Calculated properties

| crystal | symmetry | case | functional | remark | result | experimental value |
|---|---|---|---|---|---|---|
| ordered Ba0.5Sr0.5TiO3 | Pmm2, no. 25 | +2.25% uniaxial deformation along [100] | vdW-DF-cx | - | electron effective mass 0.58 m₀ | - |
| orthorhombic tridymite (SiO2) | C2221, no. 20 | +2% equibiaxial strain in (001) | DFT-PBE | - | calculated smallest direct gap 5.464 eV | unstrained SiO2 (P42/mnm): optical gap 8.75 eV (single crystal, 290 K, optical absorption threshold) |
| MoW2S3Se3 | - | two-dimensional crystal, biaxially strained in plane by +1% | DFT-PBEsol | doubtful | EA 3.99 eV | - |
| Sc6BSnSi | P-6, no. 174 | - | PET-OMat-S (machine-learned potential) | - | formation energy -0.46 eV/atom | - |
| NbTaLiAgO6 | R3, no. 146 | - | DFT-PBE | doubtful | electron effective mass 1.21 m₀ | - |
| Sc2Ge2Te5 | P-3m1, no. 164 | ordered P-3m1 structure with 0% unlike-atom pairs | DFT (r2SCAN) | doubtful: it includes the strain energy of another functional's geometry | energy per atom referenced to the P-3m1-ordered phase with 29% unlike pairs 85.64 meV atom⁻¹ | - |
| wurtzite ZnS | - | ε = +2.4% along [11-20], all other strain components zero | DFT (LDA) | - | lowest Γ-point phonon frequency excluding acoustic modes (imaginary reported as negative) 64.85 cm-1 | - |
| AgPb3 | I4/mmm | -0.75% biaxial strain in the (100) plane | DFT-PBEsol | - | atomic volume 26.5 A^3/atom | - |
| Ru4Nb2TaTi | Amm2, no. 38 | - | DFT-PBEsol | - | unit cell dimension a 4.301 angstrom; b lattice parameter 6.559 angstrom; length of lattice vector c 8.588 angstrom; ρ 11.23 g/cc; average nearest-neighbor distance 2.655 angstrom | - |
| ZrS2 | P21/c, no. 14 | - | PBE+D3(BJ) | - | atomic volume 19.7 A^3/atom | - |
| ReMoS2Se2 | - | two-dimensional crystal | DFT (LDA) | doubtful | WF 4.92 eV | - |
| MoGeSi | I4mm, no. 107 | +1% equibiaxial strain in (001) | PET-MAD-S 1.6 (machine-learned potential) | - | atomic volume 14.4 A^3/atom | - |
| cubic ZrO2 | - | P = 10 GPa | mBJ | - | hole effective mass m_h* harmonically averaged over directions 0.744 m₀ | - |
| rocksalt RbI | Fm-3m, no. 225 | - | DFT (r2SCAN) | - | melting temperature 826.2 K | melting point 920 K |
| ZrSnS4 | - | sheet, on the lattice of TiSnS4 | DFT-PBE | - | ionization potential (IP) 6.31 eV | - |
| TaTe2 | P63/mmc, no. 194 | - | r2SCAN+D3(BJ) | - | atomic volume 27.4 A^3/atom | TaTe2 (C2/m): volume 26.32 Å³/atom (diffraction) |
| Ba2CsBr5 | I4/mcm, no. 140 | - | PET-OMAD-S (machine-learned potential) | - | elastic stiffness c44 5.31 GPa; polycrystalline Poisson's ratio ν (Hill average) 0.244; v_L (polycrystal) 2.314 km/s; shear sound speed (polycrystalline) 1.347 km/s; Debye temperature from elastic constants 134.1 K | - |
| PdCoSi2 | P21, no. 4 | +2.4% uniaxial deformation along [100] | PW91 | - | electronic density of states near the Fermi level (within about 0.2 eV) 0.422 states/eV per atom | - |
| 14H-SiC | - | -2.4% equibiaxial strain in (0001) | PET-MAD-S 1.6 (machine-learned potential) | - | strain energy 21.75 meV atom⁻¹; ⟨σ_∥⟩ (tension positive) -14.64 GPa | - |
| Co3Mn | P-6m2, no. 187 | - | DFT-PBEsol | doubtful | formation energy 0.01 eV/atom | - |
| In2Al2PAs3 | Cm | - | PET-OMAD-S (machine-learned potential) | - | atomic volume 24.7 A^3/atom | - |
| BiSbSe3 | - | two-dimensional crystal | DFT (r2SCAN) | - | calculated E_g 0.89 eV | - |
| sinoite (Si2N2O) | - | -0.5% equibiaxial strain in (001) | DFT-PBE | - | atomic volume 12.1 A^3/atom | unstrained Si2N2O (Cmc21): volume 11.81 Å³/atom (diffraction) |
| ordered ZnGe0.5Si0.5N2 | P21, no. 4 | +3% equibiaxial strain in (001) | DFT-PBEsol | - | atomic volume 11.2 A^3/atom | - |